DFT results

Mg2RhAl2In (space group C2/m) / HSE06 / mean atomic volume 18.1 Å³/atom
CdGa4P4Se (space group R3m) / PET-OMAD-S (machine-learned potential) / mean atomic volume 21.4 Å³/atom
MgGeBi2 (space group I-42d) / HSE06 / mean atomic volume 34.2 Å³/atom
Pt7Ni (space group Fm-3m), +1% biaxial strain in the (001) plane / PBEsol / mean atomic volume 14.7 Å³/atom
Ba2AgO4 (space group I4/mmm) / HSE06 / mean atomic volume 16.0 Å³/atom
TaVO5 (space group P-1) / r²SCAN / mean atomic volume 11.1 Å³/atom [lab value: TaVO5 (Pnma): volume = 16.19 Å³/atom (diffraction)]
stannite CZTS / LDA / mean atomic volume 18.9 Å³/atom [lab value: Cu2ZnSnS4 (I-4): volume = 20.02 Å³/atom (293 K, diffraction)]
CdHgSTe (space group Pm) / PBEsol / mean atomic volume 29.5 Å³/atom
SrLaYAg (space group P4mm) / PET-OMat-S (machine-learned potential) / mean atomic volume 33.7 Å³/atom
YNi4Sn (space group Cmmm) / LDA / mean atomic volume 14.3 Å³/atom
TiNb3 (space group Fm-3m) / vdW-DF-cx / mean atomic volume 17.3 Å³/atom
Ca2Rh2Zn (space group Immm) / PBEsol / mean atomic volume 19.6 Å³/atom
MgHgZn2Se4 (space group P-4m2) / PBEsol / mean atomic volume 24.8 Å³/atom
In2Ga2NAs3 (space group Cm) / PBEsol / mean atomic volume 21.7 Å³/atom
ordered HgS0.5Se0.5 (space group P-4m2) / HSE06 / mean atomic volume 27.7 Å³/atom
indium monotelluride (space group Fm-3m), [111] axis strained uniaxially by -3% / HISS / mean atomic volume 29.6 Å³/atom [lab value: unstrained InTe (Fm-3m): volume = 29.22 Å³/atom (diffraction)]
NaLiBe2Bi2 (space group P-3m1) / r²SCAN / mean atomic volume 21.2 Å³/atom
ScCoIr2B2 (space group Cccm) / HSE03 / mean atomic volume 11.9 Å³/atom
SrPtGe3 (space group I4mm) / LDA / mean atomic volume 19.7 Å³/atom
Sr4PbTeSe4 (space group I4/m) / r²SCAN / mean atomic volume 31.9 Å³/atom
ordered CaS0.25Se0.75 (space group Cmmm), biaxially strained by -1.2% in the (001) plane / r²SCAN / mean atomic volume 24.9 Å³/atom
ordered Sc0.25Al0.75N (space group P3m1), biaxially strained by +0.5% in the (0001) plane / r²SCAN / mean atomic volume 11.4 Å³/atom
Pt2Co5NiGe4 (space group Fmm2) / HSE06 (remark: doubtful: the cell isn't fully relaxed) / mean atomic volume 13.8 Å³/atom
Ba2PtZnN (space group P4/mmm) / BEEF-vdW / mean atomic volume 26.7 Å³/atom
LaZr2Ni (space group P4/mmm) / HSE06 / mean atomic volume 21.9 Å³/atom
ScZr2MgN (space group P4/mmm) / PET-OMat-S (machine-learned potential) / mean atomic volume 18.4 Å³/atom
Be2SnGeP2As2 (space group C2) / LDA / mean atomic volume 19.2 Å³/atom
AlBN2 (space group P-4m2) / optB88-vdW / mean atomic volume 8.2 Å³/atom
Na2ZnGeS3Te (space group Cm) / SevenNet-0 (machine-learned potential) / mean atomic volume 24.8 Å³/atom
BaSrGa2Sn2 (space group P4mm) / HISS / mean atomic volume 31.0 Å³/atom
HfNbTi2C4 (space group P2/m) / r²SCAN / mean atomic volume 11.0 Å³/atom
GaAl3P2Sb2 (space group Cm) / r²SCAN / mean atomic volume 24.5 Å³/atom